At the DFT-HSE06 level, a (11-20)-oriented trigonal W4NbTa surface (P-3m1) (film thickness 4.5 Å) shows a calculated band-gap energy of 0.00 eV.

According to DFT-HSE06, tetragonal BiCu2O4 (I4_1/a) has a calculated band-gap energy of 0.00 eV.

According to DFT (LDA), a film, in (110) orientation, of AlCr (slab thickness of about 11 Å) (remark: doubtful) has a calculated band-gap energy of 0.00 eV.

At the optB88-vdW level, a (10-10)-oriented trigonal Nb2ZrCN2 surface (P-3m1) (film thickness 5.5 Å) shows a calculated band-gap energy of 0.00 eV.

At the DFT-HSE06 level, monoclinic Al3Cu2Sr4 (C2/m) shows a calculated band-gap energy of 0.00 eV.

According to DFT-HSE06, a (110) film of YScAuAg (about 10 Å thick, with Mg for the outermost Ag) has a calculated band-gap energy of 0.00 eV.

According to DFT-r2SCAN, a (100)-oriented tetragonal CoRuLaB2 surface (I-4m2) (film thickness 11.3 Å) has a calculated band-gap energy of 0.00 eV.

At the HISS level, rhombohedral Pt6Y2P (R-3m) shows a calculated band-gap energy of 0.00 eV.

According to DFT-HSE06, a (10-10)-oriented trigonal Al2MoTi3 surface (P-3m1) (film thickness 15.4 Å) has a calculated band-gap energy of 0.00 eV.

According to DFT-PBEsol, a (110)-oriented cubic InCuAgY surface (F-43m) (film thickness 4.8 Å) has a calculated band-gap energy of 0.00 eV.

According to DFT-HSE06, a film, in (11-20) orientation, of AlCoRh2 (roughly 8 Å in thickness, outermost Al sites occupied by Ni) has a calculated band-gap energy of 0.00 eV.

Experiment gives AgInTe2 (I-42d) a band gap of 1.04 eV. According to DFT-HSE06, AgInTe2 (R3m) has a calculated band-gap energy of 0.00 eV.